Simulation summary

Task: estimate the PET-OMat-S (machine-learned potential) result for the point defect V_Mo⁰ in orthorhombic tungsten molybdenum silicide W2MoSi6 (C222, #21) (36-atom supercell, referenced to the pure elements).
Answer: formation enthalpy 2.8 eV

Task: estimate the PBE result for a (010)-oriented surface of monoclinic GeSiN2O (Cm, #8) (t_film = 9.0 Å).
Answer: E_surf 1.8 J m-2

Task: estimate the PBE result for orthorhombic hafnium iridium rhodium arsenide HfIr3Rh3As4 (Amm2, #38).
Answer: formation energy per atom -0.4 eV per atom

Task: estimate the PBE result for the point defect Bi_S in cubic gold sulfide Au2S (Pn-3m, #224) (1 out of 8) (remark: doubtful: the moment doesn't fit the electron count, so bands are partly filled on this k-mesh).
Answer: net magnetic moment of the simulation cell (spin only) 0.897 μ_B and largest local spin magnetic moment μ_spin 0.158 μ_B

Q: What does MACE-MPA-0 (machine-learned potential) give for tetragonal strontium ruthenium oxide SrRuO3 (I4/mcm, #140)?
A: The volume per atom is 13 Å^3/atom.
In experiments on SrRuO3 (Pnma), the volume is 12.08 Å³/atom (diffraction).

Task: estimate the LDA result for monoclinic indium gallium selenide In3GaSe4 (P21/m, #11).
Answer: calculated band gap E_g 0.2 eV

Q: What does PET-OMAD-S+D3(BJ) (machine-learned potential) give for a (010)-oriented surface of monoclinic barium tin sulfide BaSnS2 (P21/c, #14) (t_film = 6.0 Å)?
A: The E_surf is 0.5 J m-2.

Task: estimate the PBEsol result for orthorhombic Au2Cs2I3Br3 (Fmm2, #42).
Answer: volume per atom 36 Å^3/atom

Task: estimate the vdW-DF-C09 result for a (0001)-oriented surface of C40 NbSi2 (t_film = 4.4 Å).
Answer: average DOS within approximately ±0.2 eV of the Fermi level 0.601 states/eV per atom

Q: What does HSE06@PBE give for a (110)-oriented surface of orthorhombic HfGeTe4 (Cmc21, #36) (t_film = 7.7 Å)?
A: The E_vac − E_CBM is 3.9 eV.

Q: What does mBJ give for a neutral Ge vacancy (site 1 of 3) in Ge3Si3N8 (Pm) (28-atom cell)?
A: The net magnetic moment of the simulation cell (spin only) is 4 μ_B and the largest local spin magnetic moment μ_spin is 0.617 μ_B.

Q: What does optB88-vdW give for a sheet of 1T-HfS2 (P-3m1, #164) (layer number N = 1)?
A: The formation energy per atom is -1.8 eV per atom.